Calculated properties

## TbMnSi (P4/nmm)
r²SCAN results
remark: 4f moments left out
largest atom-resolved magnetic moment: 3.61 μ_B
saturation magnetization: 0.00 T
modulus of the electron spin polarization P(EF): 0.00 %
lowest energy among non-FM spin configurations, referenced to FM: -176 meV per magnetic atom
experiment: ordered moment 8.45 μB (for Tb, 2 K, neutron powder diffraction)

## LaVO₃ (Pnma)
r²SCAN results
largest atom-resolved magnetic moment: 1.41 μ_B
saturation magnetization: 0.00 T
lowest energy among non-FM spin configurations, referenced to FM: -38 meV per magnetic atom
experiment: ordered moment 1.3 μB (distorted perovskite, for V, neutron scattering)

## CuIrO₃ (P2₁2₁2)
r²SCAN results
largest atom-resolved magnetic moment: 0.50 μ_B
saturation magnetization: 0.00 T
modulus of the electron spin polarization P(EF): 0.00 %

## Fe₄Pt₃O₁₂ (P6₃/mmc)
r²SCAN+U results
largest atom-resolved magnetic moment: 3.75 μ_B
saturation magnetization: 0.00 T
lowest energy among non-FM spin configurations, referenced to FM: -242 meV per magnetic atom

## La₄Ti₅TcO₁₈ (P-3)
HSE results
largest atom-resolved magnetic moment: 1.65 μ_B
saturation magnetization: 0.00 T

## BiRu2O5 (P4/mmm)
r²SCAN+rVV10 results
largest atom-resolved magnetic moment: 0.75 μ_B
saturation magnetization: 0.00 T
modulus of the electron spin polarization P(EF): 0.00 %
lowest energy among non-FM spin configurations, referenced to FM: -12 meV per magnetic atom

## CoGaNbO₆ (P2/c)
r²SCAN+U results
largest atom-resolved magnetic moment: 1.03 μ_B
saturation magnetization: 0.00 T
lowest energy among non-FM spin configurations, referenced to FM: -17 meV per magnetic atom

## Ru₃O₄ (Fd-3m)
r²SCAN results
remark: the magnetic order is undecided
largest atom-resolved magnetic moment: 1.05 μ_B
saturation magnetization: 0.00 T
modulus of the electron spin polarization P(EF): 100 %

## Y₂MoFe₃ (R-3m)
r²SCAN results
largest atom-resolved magnetic moment: 2.59 μ_B
saturation magnetization: 0.00 T
modulus of the electron spin polarization P(EF): 0.00 %
lowest energy among non-FM spin configurations, referenced to FM: -138 meV per magnetic atom

## NaFeSe₂ (P3m1)
r²SCAN results
largest atom-resolved magnetic moment: 3.44 μ_B
saturation magnetization: 0.00 T
lowest energy among non-FM spin configurations, referenced to FM: -205 meV per magnetic atom

## Au₂VSb (P2₁/m)
r²SCAN+rVV10 results
largest atom-resolved magnetic moment: 2.50 μ_B
saturation magnetization: 0.00 T
modulus of the electron spin polarization P(EF): 0.00 %
lowest energy among non-FM spin configurations, referenced to FM: -142 meV per magnetic atom

## Fe2Pd4SeS3 (Cm)
r²SCAN results
largest atom-resolved magnetic moment: 2.48 μ_B
lowest energy among non-FM spin configurations, referenced to FM: -148 meV per magnetic atom

## SrMnGeO₅ (P4₃)
r²SCAN+U results
remark: the magnetic order is undecided
largest atom-resolved magnetic moment: 2.60 μ_B
saturation magnetization: 0.34 T
lowest energy among non-FM spin configurations, referenced to FM: 0.0 meV per magnetic atom

## LaFe₂Ga₆ (P4/mmm)
r²SCAN results
largest atom-resolved magnetic moment: 2.18 μ_B
saturation magnetization: 0.00 T
modulus of the electron spin polarization P(EF): 0.00 %
lowest energy among non-FM spin configurations, referenced to FM: -67.4 meV per magnetic atom

## Ca₂YP (Ibam)
r²SCAN results
largest atom-resolved magnetic moment: 0.02 μ_B
saturation magnetization: 0.02 T
modulus of the electron spin polarization P(EF): 33 %

## TiMo₆S₈ (R-3)
GGA-PBEsol results
remark: the magnetic order is undecided
largest atom-resolved magnetic moment: 0.58 μ_B
saturation magnetization: 0.02 T
modulus of the electron spin polarization P(EF): 34 %
lowest energy among non-FM spin configurations, referenced to FM: 0.0 meV per magnetic atom

## ZrNbMn₂B₈ (P2/m)
r²SCAN results
largest atom-resolved magnetic moment: 2.01 μ_B
saturation magnetization: 0.00 T
modulus of the electron spin polarization P(EF): 0.00 %
lowest energy among non-FM spin configurations, referenced to FM: -16 meV per magnetic atom

## Y₈MnFe₃Sc₃AlO₂₄ (Cc)
r²SCAN results
largest atom-resolved magnetic moment: 3.85 μ_B
saturation magnetization: 0.00 T
lowest energy among non-FM spin configurations, referenced to FM: -141 meV per magnetic atom

## VTcO₃ (R3c)
r²SCAN results
largest atom-resolved magnetic moment: 1.42 μ_B
saturation magnetization: 0.00 T
modulus of the electron spin polarization P(EF): 100 %

## Au₂(O₂)F₆ (Ibam)
r²SCAN+rVV10 results
largest atom-resolved magnetic moment: 0.56 μ_B
saturation magnetization: 0.00 T
lowest energy among non-FM spin configurations, referenced to FM: -23 meV per magnetic atom

## Sc₅MgSi (P2₁/m)
r²SCAN results
remark: the magnetic order is undecided
largest atom-resolved magnetic moment: 0.28 μ_B
saturation magnetization: 0.00 T
modulus of the electron spin polarization P(EF): 0.00 %
lowest energy among non-FM spin configurations, referenced to FM: -3 meV per magnetic atom

## MnBe₂ (P6₃/mmc)
r²SCAN results
largest atom-resolved magnetic moment: 3.08 μ_B
saturation magnetization: 0.00 T
modulus of the electron spin polarization P(EF): 0.00 %
lowest energy among non-FM spin configurations, referenced to FM: -226 meV per magnetic atom

## Y2TiN2 (Cmm2)
r²SCAN results
largest atom-resolved magnetic moment: 0.46 μ_B
saturation magnetization: 0.02 T
modulus of the electron spin polarization P(EF): 9 %
lowest energy among non-FM spin configurations, referenced to FM: 94 meV per magnetic atom

## CaZrSi (P4/nmm)
r²SCAN results
remark: the magnetic order is undecided
largest atom-resolved magnetic moment: 0.08 μ_B
saturation magnetization: 0.04 T
modulus of the electron spin polarization P(EF): 19 %
lowest energy among non-FM spin configurations, referenced to FM: 1 meV per magnetic atom

## WCo₄IrB₂ (P2₁/m)
r²SCAN results
remark: the magnetic order is undecided
largest atom-resolved magnetic moment: 1.38 μ_B
saturation magnetization: 0.00 T
modulus of the electron spin polarization P(EF): 0.00 %
lowest energy among non-FM spin configurations, referenced to FM: -0.2 meV per magnetic atom

## Cu₂ZrO₃ (P-1)
r²SCAN results
largest atom-resolved magnetic moment: 0.59 μ_B
saturation magnetization: 0.00 T
modulus of the electron spin polarization P(EF): 0.00 %
lowest energy among non-FM spin configurations, referenced to FM: -10 meV per magnetic atom

## SrIr2O5 (Cmcm)
r²SCAN results
largest atom-resolved magnetic moment: 0.38 μ_B
saturation magnetization: 0.00 T
lowest energy among non-FM spin configurations, referenced to FM: -16 meV per magnetic atom

## SnV₂O₆ (P-31m)
r²SCAN results
largest atom-resolved magnetic moment: 0.77 μ_B
saturation magnetization: 0.25 T
modulus of the electron spin polarization P(EF): 100 %
lowest energy among non-FM spin configurations, referenced to FM: 19 meV per magnetic atom

## RuO(NO3)2 (C2/m)
r²SCAN+rVV10 results
largest atom-resolved magnetic moment: 0.53 μ_B
saturation magnetization: 0.00 T
lowest energy among non-FM spin configurations, referenced to FM: -54 meV per magnetic atom

## Co3AsP (P4/nmm)
r²SCAN+rVV10 results
remark: the magnetic order is undecided
largest atom-resolved magnetic moment: 0.29 μ_B
saturation magnetization: 0.00 T
modulus of the electron spin polarization P(EF): 0.00 %
lowest energy among non-FM spin configurations, referenced to FM: -1 meV per magnetic atom

## CuMgV₂O₆ (C222₁)
r²SCAN+U results
remark: the magnetic order is undecided
largest atom-resolved magnetic moment: 0.78 μ_B
saturation magnetization: 0.09 T
lowest energy among non-FM spin configurations, referenced to FM: 1 meV per magnetic atom

## Cr₂IrSe₅ (Pnma)
r²SCAN+rVV10 results
remark: the magnetic order is undecided
largest atom-resolved magnetic moment: 2.97 μ_B
saturation magnetization: 0.00 T
modulus of the electron spin polarization P(EF): 0.00 %
lowest energy among non-FM spin configurations, referenced to FM: -2 meV per magnetic atom